Calculated properties

| Compound | Space group | Functional | Computed band gap [eV] | expt. |
|---|---|---|---|---|
| orthorhombic SrKPS4 | #62 | r2SCAN+rVV10 | 3.0 | band gap 3.84 eV (orthorhombic, TlEuPS4 type, powder, 300 K, UV-vis diffuse reflectance) |
| monoclinic GaCsO2 | #8 | r2SCAN | 2.9 | - |
| tetragonal Al2AcLaO6 | #123 | r2SCAN | 4.3 | - |
| monoclinic BiNaO2 | #15 | G0W0 with spin-orbit coupling | 2.4 | - |
| orthorhombic GaRbBr4 | #62 | HSE06 | 4.7 | - |
| monoclinic In5TlS8 | #12 | HSE06 | 2.6 | - |
| hexagonal Hg3SbS4Cl | #186 | DD-RSH-CAM with spin-orbit coupling | 2.5 | - |
| orthorhombic BeSiN2 | - | optB86b-vdW | 5.2 | - |
| rhombohedral Tl3AsS3 | #160 | r2SCAN+rVV10 | 1.1 | - |
| tetragonal AgSr2S2I2 | #139 | r2SCAN+rVV10 | 0.0 | - |
| trigonal ordered LiMg0.5Hg0.5B | #156 | r2SCAN | 0.0 | - |
| Ba3HfO5 | P4/mmm | HSE06 | 4.1 | - |